Crystal & Space group & System & Theory & Remark & Result & experimental value \\
\hline
Na2LiNi3O6 & P-1 & - & DFT (r2SCAN) & - & highest spin magnetic moment among all atomic sites 0.851 Bohr magnetons & - \\
Sc₂TeSe & P3m1, No. 156 & - & DFT (r2SCAN) & - & electronic density of states near the Fermi level (within about 0.4 eV) 0.544 states/eV per atom & - \\
InSbSe3 & - & sheet, on the lattice of BiSbSe3 & HSE06@PBE & doubtful & electron affinity χ 4.57 eV & - \\
MnTe (manganese monotelluride) & P6₃/mmc, No. 194 & +1% (0001) biaxial strain & AM05 & - & volume 21.7 Å³ per atom & unstrained MnTe (Fm-3m): volume 26.73 Å³/atom (diffraction) \\
HfZrO₄ (hafnium zirconate) & I4̄m2, No. 119 & - & DFT (r2SCAN) & - & volume 14.2 Å³ per atom & - \\
Hf3TiO8 & I-42m & -1.2% uniaxial strain along [110] & DFT (r2SCAN) & - & volume 10.8 Å³ per atom & - \\
YScAlN₃ & Cm, No. 8 & - & DFT-LDA & doubtful: it includes the strain energy of another functional's geometry & heat of formation -1.83 eV/atom & - \\
Sr₄BiSb & Cmcm, No. 63 & - & PBE+D3(BJ) & - & volume 37.5 Å³ per atom & - \\
Ge₃Si & P4̄m2, No. 115 & - & PET-OMAD-S (machine-learned potential) & - & heat of formation 0.01 eV/atom & - \\
GeCO₄ & P2, No. 3 & lattice parameters set to SiCO₄ values & WC & - & calculated band gap 3.97 eV & - \\
Sn3GeSi2N8 & C2 & - & PET-OMAD-S (machine-learned potential) & - & lowest zone-center optical phonon frequency (negative if imaginary) 79.77 cm^-1 & - \\
V₂WCN₂ & Amm2, No. 38 & +4.5% (001) biaxial strain & DFT (PBEsol) & doubtful & electronic density of states near the Fermi level (within about 0.2 eV) 0.108 states/eV per atom & - \\
SnSiO4 & Cmmm & -1% biaxial strain in the (001) plane & DFT (PBEsol) & - & volume 9.8 Å³ per atom & - \\
calcite-type magnesium carbonate & - & +2% (0001) biaxial strain & optB88-vdW & - & ΔE vs. the undeformed cell 6.534 meV/atom; ⟨σ∥⟩ (tension positive) 5.294 GPa & - \\
MgCdS₂ & R3m, No. 160 & -2% (0001) biaxial strain & DFT (PBEsol) & - & out-of-plane strain normal to (0001) 1.802 % & - \\
cubic strontium hafnium oxide & - & - & rev-vdW-DF2 & - & volume 13.9 Å³ per atom & - \\